Computed values

Q: What does PET-MAD-S 1.6 (machine-learned potential) give for Zn2Cd2S2TeSe in P4/mmm (remark: without LO-TO splitting)?
A: The maximum zone-center phonon frequency (no LO-TO splitting) is 252 cm-1.

Q: What does PET-OMat-S (machine-learned potential) give for FeGeAl in No. 107?
A: The single-crystal elastic constant C44 is 103.5 GPa, the isotropic Poisson ratio (VRH) is 0.268, the longitudinal sound velocity v_l (polycrystalline) is 5.933 km s⁻¹, the aggregate shear-wave velocity V_S is 3.342 km s⁻¹ and the elastic Debye temperature θ_D is 466.2 K.

Q: What does PET-OMat-S (machine-learned potential) give for CaCd2SSe2 in Imm2?
A: The ΔE_f is -1.02 eV per atom.

Task: estimate the PET-OMat-S (machine-learned potential) result for Hf2ZrCr3N6 in No. 189 (remark: without LO-TO splitting).
Answer: maximum zone-center phonon frequency (no LO-TO splitting) 622 cm-1

Task: estimate the evGW0@r²SCAN result for ordered CoPTe0.625Se0.375 in No. 1 (-3% biaxial strain parallel to (001), zero out-of-plane strain).
Answer: calculated band gap 1.21 eV

Task: estimate the PBEsol+DMFT result for VGe2 in Fddd.
Answer: max. long-lived d moment (PM state) 0.356 Bohr magnetons, maximum equal-time d-shell moment 1.922 Bohr magnetons and quasiparticle mass renormalization 1.322

Q: What does DFT-LDA give for Mn3PtPdNi7 in No. 47 (external pressure of 1.5 GPa)?
A: The magnetic moment per atom is 1.06 Bohr magnetons per atom.

Task: estimate the vdW-DF2 result for Hf4Fe4Cu2Rh2AlIn3 in Fmm2 (+1% biaxial strain in the (001) plane).
Answer: N(E) within ~0.4 eV of E_F 0.587 states/eV per atom and near-E_F spin polarization 9.42 %

Q: What does r²SCAN give for cubic K2ReCl6 (+3% strain along the [001] axis, no transverse cell relaxation) (remark: not the ground state)?
A: The magnetic moment per atom is 0.33 Bohr magnetons per atom.

Q: What does PET-OMat-S (machine-learned potential) give for PbCdZnSe3 in No. 156 (remark: without LO-TO splitting)?
A: The maximum zone-center phonon frequency (no LO-TO splitting) is 189 cm-1.

Task: estimate the PET-MAD-S 1.6 (machine-learned potential) result for LiCa2AgCl6 in No. 146 (-1% isotropic strain within the (0001) plane).
Answer: volume 24.4 A^3/atom

Q: What does HSE06+D3(BJ) give for ScIn3Se4Te2 in No. 8 (with the lattice vectors of ScSb3Se4Te2)?
A: The calculated lowest direct bandgap is 0.624 eV.

Q: What does PET-OMat-S (machine-learned potential) give for ScAgCuAl in No. 216?
A: The ΔE_f is -0.34 eV per atom.

Task: estimate the r²SCAN result for Hf3MoN3 in No. 160.
Answer: N(E) within ~0.2 eV of E_F 0.659 states/eV per atom

Task: estimate the r²SCAN+rVV10 result for Au3AsSeS2 in No. 8.
Answer: volume 22.5 A^3/atom

Q: What does r²SCAN+D3(BJ) give for Se in C2/c?
A: The volume is 29.4 A^3/atom.
Experiment gives Se (P21/c) a volume of 30.13 Å³/atom (diffraction).

Q: What does HSE give for Zn4MnSe4Te in I-4 (on the lattice of Cd4MnSe4Te)?
A: The calculated band gap is 1.48 eV.

Q: What does MACE-MPA-0 (machine-learned potential) give for Ni7PtAl4 in No. 6?
A: The ΔE_f is -0.56 eV per atom.

Task: estimate the r²SCANh result for CaCoS2O8 in C2/m (+1% uniaxial strain along [100]).
Answer: maximum atom-resolved spin moment 2.774 Bohr magnetons

Q: What does GAM give for SeO2 in No. 26?
A: The strong optical absorption onset E_onset at 10 μm⁻¹ is 4.253 eV, the reflectivity at 589 nm is 13.47 %, the 589 nm refractive index is 2.160, the absorption index k at 589 nm is 0.000, the 193 nm refractive index is 1.853 and the absorption index k at 193 nm is 1.335.
Experimentally, SeO2 (P42/mbc) has a refractive index of 1.76 (at 589 nm).

Task: estimate the BEEF-vdW result for BS in P63/mmc.
Answer: ΔE_f 0.95 eV per atom

Task: estimate the PBEsol+DMFT result for Y2Mn3NiSi4 in No. 115.
Answer: max. long-lived d moment (PM state) 2.160 Bohr magnetons and maximum equal-time d-shell moment 2.708 Bohr magnetons

Task: estimate the GGA-PBEsol result for In2Ga3Al2P7 in No. 160 (under uniaxial strain of -1.5% in the [1-100] direction).
Answer: calculated lowest direct bandgap 1.009 eV

Q: What does DFT-LDA give for CuAlS2 in P1 (remark: doubtful: it includes the strain energy of another functional's geometry)?
A: The E − E(I-42d ordering) is 55.42 meV atom⁻¹.

Q: What does PET-OMat-S (machine-learned potential) give for Fe6GaSi in P-6m2?
A: The ΔE_f is -0.17 eV per atom.

Q: What does PBEsol+U give for LaPt3Ge in No. 99?
A: The N(E) within ~0.2 eV of E_F is 0.562 states/eV per atom.

Task: estimate the GGA-PBEsol result for MnCu2TeO6 in No. 146.
Answer: ΔE_f -0.99 eV per atom

Q: What does HSE give for ordered PdCoSi0.75Ge0.25 in No. 107 (remark: doubtful: a missing or small moment may come from starting with too little spin, or none)?
A: The N(E) within ~0.4 eV of E_F is 0.404 states/eV per atom.

Q: What does PET-MAD-S 1.6 (machine-learned potential) give for InTe in No. 225 (external pressure of 1.5 GPa)?
A: The isotropic shear modulus μ (Hill approximation) is 17.50 GPa, the VRH Young's modulus is 46.36 GPa, the single-crystal elastic constant C11 is 85.71 GPa, the single-crystal elastic constant C12 is 23.21 GPa, the single-crystal elastic constant C44 is 11.62 GPa and the isotropic Poisson ratio (VRH) is 0.325.

Q: What does r²SCAN give for CsTlIn2ICl3 in No. 8?
A: The E − E(Pm ordering) is -5.064 meV atom⁻¹.

Q: What does TM give for Ag4PbBi in F-43m?
A: The ΔE_f is 0.02 eV per atom.

Q: What does WC give for Cd2MgSe2Te in P3m1?
A: The m_e* is 0.09 m₀.